szaibelyite (Mg2[B2O4(OH)](OH)): calculated and measured properties

Volume: calculated: r2SCAN 8.45 Å³/atom | measured: 8.50 Å³/atom (diffraction); 8.51 Å³/atom (diffraction)
Density: calculated: r2SCAN 2.76 g/cm³ | measured: 2.76 g/cm³ (szaibelyite); 2.65 g/cm³ (szaibelyite)